{"formula": "MgSc2Fe", "sg": "P4/mmm", "case": "(110) surface, 4.4 Å film", "xc": "hybrid DFT (HSE06)", "remark": "doubtful: it includes the strain energy of another functional's geometry", "surface energy σ [J m⁻²]": 1.00}
{"formula": "HfTi3Pd2", "sg": "P4mm", "case": "(110) surface, 8.8 Å film", "xc": "DFT (r2SCAN)", "surface energy σ [J m⁻²]": 2.05}
{"formula": "Cu4NiPt5(110) surface", "sg": "P4/mmm", "case": "thickness t = 3.8 Å", "xc": "DFT-PBEsol", "average nearest-neighbour interatomic distance [Å]": 2.558, "film thickness measured between the outermost atomic centers [Å]": 1.972, "minimum atomic pair distance r_min [Å]": 2.495}
{"formula": "Fe3CoNi6", "sg": "P21/m", "case": "(010) surface, 8.0 Å film", "xc": "hybrid DFT (HSE06)", "total magnetic moment per atom [μB/atom]": 1.68}
{"formula": "DyCo2Si2", "sg": "I4/mmm", "case": "(100) surface, 7.7 Å film", "xc": "DFT-PBEsol", "calculated energy band gap [eV]": 0.00}
{"formula": "1T-TiSe2", "sg": "P-3m1", "case": "Hf substituting for Ti, 1 in 9", "xc": "r2SCAN+D3(BJ)", "cell length a [Å]": 3.560, "c lattice constant [Å]": 6.069, "doped-site bond distance d_avg, averaged over the 6 nearest neighbours [Å]": 2.629, "relative variation of the volume per atom [%]": 1.851}
{"formula": "Cd2CsKP2", "sg": "P-3m1", "case": "neutral missing P atom (v_P), calculated in a cell of 24 atoms", "xc": "r2SCAN0", "remark": "doubtful", "calculated electronic gap between occupied and empty levels [eV]": 0.000, "net magnetic moment of the simulation cell (spin only) [μ_B]": 0.500, "maximum site-projected spin moment [μ_B]": 0.043}
{"formula": "Ag12AlZn3", "sg": "P4/mmm", "case": "neutral missing Zn atom (v_Zn) (site 2 of 2), 32-atom supercell, elemental reference states", "xc": "MACE-MPA-0 (machine-learned potential)", "E_f [eV]": 0.80}
{"formula": "Ta6NbMo", "sg": "Cmmm", "case": "neutral Nb-on-Mo antisite, 32-atom cell", "xc": "DFT (r2SCAN)", "mean outward relaxation of the nearest neighbours around the defect [Å]": 0.052, "maximum host-atom displacement Δr_max [Å]": 0.061}
{"formula": "Ni6Sc2Si", "sg": "C2/m", "xc": "DFT (r2SCAN)", "cell length a [Å]": 8.547, "unit cell dimension b [Å]": 5.032, "c lattice constant [Å]": 5.522, "D_calc [g/cm3]": 6.753, "average nearest-neighbour interatomic distance [Å]": 2.355, "β (conventional cell) [deg]": 103.2}
{"formula": "delafossite ScAgO2", "sg": "R-3m", "case": "(11-20) surface, 4.8 Å film", "xc": "hybrid DFT (HSE06)", "calculated energy band gap [eV]": 3.47, "expt.": "bulk ScAgO2 (R-3m): optical gap 3.8 eV (powder, diffuse reflectance)"}
{"formula": "BaCa6", "sg": "R-3", "xc": "optPBE-vdW", "remark": "doubtful: it includes the strain energy of another functional's geometry", "enthalpy of formation [eV per atom]": 0.03}
{"formula": "AlAu(0001) surface", "sg": "P6_3/mcm", "case": "thickness t = 4.8 Å", "xc": "vdW-DF2", "remark": "doubtful", "work function [eV]": 4.83}
{"formula": "AlB3N4", "sg": "P-43m", "xc": "MN15", "calculated largest Eg near the Fermi energy [eV]": 6.620, "calculated electronic gap between occupied and empty levels [eV]": 6.620}
{"formula": "half-Heusler AuSnTm(110) surface", "case": "thickness t = 4.7 Å", "xc": "DFT (r2SCAN)", "total magnetic moment per atom [μB/atom]": 0.57}
{"formula": "Mg4Sc4CoNi", "sg": "Cmmm", "xc": "DFT (r2SCAN)", "density of states within about 0.4 eV of the Fermi energy [states/eV per atom]": 0.565, "near-EF spin polarization [%]": -5.60}
{"formula": "Ga4IrLa2Pt3", "sg": "C222", "case": "Pb substituting for Ga (Pb_Ga) (site 2 of 3), substitution level 1/12", "xc": "DFT-PBEsol", "ΔE_sub [eV]": 1.25}
{"formula": "NpP", "sg": "Fm-3m", "xc": "hybrid DFT (HSE06)", "maximum site-projected spin moment [μ_B]": 3.231, "expt.": "ordered moment 2.2 μB (for Np)"}
{"formula": "CsYMnBr6", "sg": "P312", "case": "(11-20) surface, 3.5 Å film", "xc": "HISS", "CBM depth below vacuum [eV]": 2.25}
{"formula": "AlRh2Sc3", "sg": "P4/mmm", "xc": "HISS+SOC", "remark": "doubtful", "density of states within about 0.2 eV of the Fermi energy [states/eV per atom]": 0.254}
{"formula": "MgCdHf2Pt3", "sg": "Pm", "xc": "r2SCAN+SOC", "remark": "doubtful: it includes the strain energy of another functional's geometry", "enthalpy of mixing ΔH_mix from the R3m end members Mg2Hf2Pt3 and Cd2Hf2Pt3 [meV atom⁻¹]": -2.534}
{"formula": "CoIr2Mo", "sg": "Amm2", "case": "neutral missing Ir atom (v_Ir) (site 2 of 3), 32-atom supercell, elemental reference states", "xc": "BEEF-vdW", "remark": "doubtful: it includes the strain energy of another functional's geometry", "E_f [eV]": 2.33}
{"formula": "NbS3Se5W3", "sg": "Pm", "case": "neutral missing Se atom (v_Se) (site 4 of 5), calculated in a cell of 24 atoms", "xc": "hybrid DFT (HSE06)", "remark": "doubtful: the average over energy may be far from the value at the Fermi level itself, and can even change the other way", "density of states within about 0.4 eV of the Fermi energy [states/eV per atom]": 0.126}
{"formula": "AsHfPZr", "sg": "P-3m1", "case": "neutral missing Hf atom (v_Hf), calculated in a cell of 32 atoms", "xc": "DFT (r2SCAN)", "mean outward relaxation of the nearest neighbours around the defect [Å]": -0.033, "maximum host-atom displacement Δr_max [Å]": 0.075}
{"formula": "Pd2NiSn4", "sg": "R-3m", "case": "Sb substituting for Sn (7-fold site), 1 in 16", "xc": "DFT (r2SCAN)", "cell length a [Å]": 4.223, "c lattice constant [Å]": 27.59, "doped-site bond distance d_avg, averaged over the 7 nearest neighbours [Å]": 2.869, "relative variation of the volume per atom [%]": 0.314}
{"formula": "MgZn3S3Se", "sg": "P3m1", "case": "(11-20) surface, 3.9 Å film", "xc": "PET-MAD-S 1.6+D3(BJ) (machine-learned potential)", "surface energy σ [J m⁻²]": 0.56}
{"formula": "BeSe2TeZn2", "sg": "Cm", "xc": "hybrid DFT (HSE06)", "calculated energy band gap [eV]": 2.33}
{"formula": "K4Ca4As3P", "sg": "I4mm", "xc": "hybrid DFT (HSE06)", "volume [A^3/atom]": 33.1}
{"formula": "Mo15Ta", "sg": "Pm-3m", "case": "neutral missing Mo atom (v_Mo) (site 2 of 4), calculated in a cell of 32 atoms", "xc": "HSE03", "density of states within about 0.4 eV of the Fermi energy [states/eV per atom]": 0.505}
{"formula": "GaNZr2(11-20) surface", "sg": "R3m", "case": "thickness t = 9.7 Å", "xc": "DFT (r2SCAN)", "work function [eV]": 3.02}
{"formula": "Ge6SnTe8", "sg": "R-3", "case": "freestanding sheet, 2L", "xc": "hybrid DFT (HSE06)", "calculated minimum direct band gap [eV]": 0.682}
{"formula": "BaPt2Al2", "sg": "P4/nmm", "case": "(100) surface, 4.4 Å film", "xc": "DFT (r2SCAN)", "work function [eV]": 3.01}